Computed values

crystal	space group	system	functional	remark	result	lab value
KAg2PS4	I-42m	-	r2SCAN+D3	-	volume 22.0 Å³ per atom	volume = 22.56 Å³/atom (diffraction)
chalcopyrite AgGaSe2	I-42d	-	r2SCAN	-	volume 24.9 Å³ per atom	volume = 24.26 Å³/atom (diffraction)
cubic perovskite CaTiO3	-	-	MS2	-	volume 11.4 Å³ per atom	CaTiO3 (Pnma): volume = 11.18 Å³/atom (diffraction)
Ti2Ag	I4/mmm	-	r2SCAN	-	volume 17.1 Å³ per atom	-
α-Zr	-	-	BLYP	-	isotropic shear modulus 30.3 GPa; isotropic Young's modulus 81.6 GPa; isotropic Poisson's ratio 0.347; elastic constant C11 134 GPa; elastic constant C12 60.0 GPa; elastic constant C13 66.0 GPa	shear modulus = 35 GPa (hcp), Young's modulus = 94.5 GPa, Poisson's ratio = 0.35 (298 K, grade 702, commercial purity), C11 = 143.5 GPa (single crystal, 300 K), C12 = 72.8 GPa (single crystal, ultrasonic), C13 = 65.3 GPa (single crystal, ultrasonic)
1T-HfTe2	-	-	PBE+D3	-	volume 28.8 Å³ per atom	-
Gd4GaSbS9	Aea2	-	HSE06	in its own antiferromagnetic order	net moment 0.00 μB per atom	-
BaY2ZnO5	Pnma	-	r2SCAN	-	volume 13.8 Å³ per atom	volume = 13.81 Å³/atom (diffraction)
tetragonal Mn2B	I4/mcm	-	MACE-MPA-0 (a learned potential that was trained on PBE), at its own relaxed structure and not DFT's	-	volume 8.9 Å³ per atom	volume = 9.29 Å³/atom (diffraction)
YbB6	Pm-3m	-	r2SCAN+rVV10, corrected for spin-orbit coupling	-	energy of formation -0.49 eV per atom	-
Ba3P3O10Cl	Pca21	structure relaxed at the r²SCAN level	DD-r2SCANH with spin-orbit coupling	-	theoretical least direct gap 9.11 eV	-
ceria (CeO2)	Fm-3m	-	r2SCAN+D3	-	TO phonon at Γ 273 cm⁻¹	zone-centre TO phonon = 283 cm⁻¹ (fluorite, ceramic, F1u mode, IR reflectivity fit)
MnAl2O4 spinel	-	-	r2SCAN+U	-	energy of formation -3.02 eV per atom	formation enthalpy = -501.4 kcal/mol (spinel, 298 K)
Li2In2SiSe6	Cc	-	RPBE	-	volume 28.2 Å³ per atom	volume = 25.07 Å³/atom (296 K, diffraction)
ZrSiO4	I41/amd	-	revTPSS	-	lattice constant a 6.651 Å; lattice constant c 6.002 Å	a = 6.604 Å (zircon, tetragonal, single crystal, single-crystal XRD)
CoF2	P42/mnm	-	PBEsol	-	volume 11.3 Å³ per atom	volume = 11.68 Å³/atom (diffraction)